Computed values

formula  space group  system  theory  result  expt.
YLiSTe  R-3m, no. 166  -  PBE0-1/3  calculated E_g^dir 4.474 eV  -
Cu2ZnHfS4  I-42m, no. 121  -  TASK  calculated E_g^dir 1.845 eV  -
Sb2S3  Pmn21  -  optB86b-vdW  calculated E_g^dir 1.367 eV  Sb2S3 (Pnma): smallest direct gap 1.72 eV (single crystal, direct, optical absorption)
orthorhombic silicon(IV) sulfide  -  -2.25% strain along [010], no Poisson relaxation  DD-PBE0  calculated E_g^dir 4.792 eV  -
BaAl2Se2Te2  Cccm  -2% uniaxial strain along [100]  DD-r²SCANH+SOC  calculated E_g^dir 3.964 eV  -
SbN9  R-3  at 2 GPa  GW (G0W0 from PBEsol)  calculated E_g^dir 4.127 eV  -
CdZn3Te4  R3m, no. 160  +1.5% [11-20] uniaxial strain  WC  calculated E_g^dir 0.948 eV  -
lanthanum disulphide (LaS2)  C2/m, no. 12  -  DD-RSH-CAM  calculated E_g^dir 3.726 eV  -
Cu2ZnCl4  P-42m  on the lattice of Cu2ZnBr4  DFT-r2SCAN  calculated E_g^dir 1.444 eV  -
In6PSb5  C222, no. 21  pressure: 1.5 GPa  DFT-HSE06  calculated E_g^dir 0.520 eV  -
Ga4AlPAs4  R3m, no. 160  -0.75% equibiaxial strain in (0001)  DFT-HSE06  calculated E_g^dir 1.648 eV; E_strain 1.414 meV atom⁻¹; mean in-plane stress (negative in compression) -1.362 GPa  -
magnesium telluride (MgTe)  P-3m1, no. 164  -  evGW0@PBEsol  calculated E_g^dir 3.276 eV  MgTe (F-43m): band gap 3.6 eV
MgZn3O4  Pmmm  -  DFT (LDA)  calculated E_g^dir 1.575 eV  MgZn3O4 (alloy, P63mc): band gap 3.83 eV (film, optical absorption)
NaTlIn2Cl4  P2/m  -  DD-RSH-CAM  calculated E_g^dir 2.856 eV  -
GaAl2BP4  R3m, no. 160  -  DD-RSH-CAM  calculated E_g^dir 1.980 eV  -
β-indium(II) selenide  -  +0.5% [11-20] uniaxial strain  DFT (LDA)  calculated E_g^dir 0.180 eV  unstrained InSe (P63/mmc): band gap 1.28 eV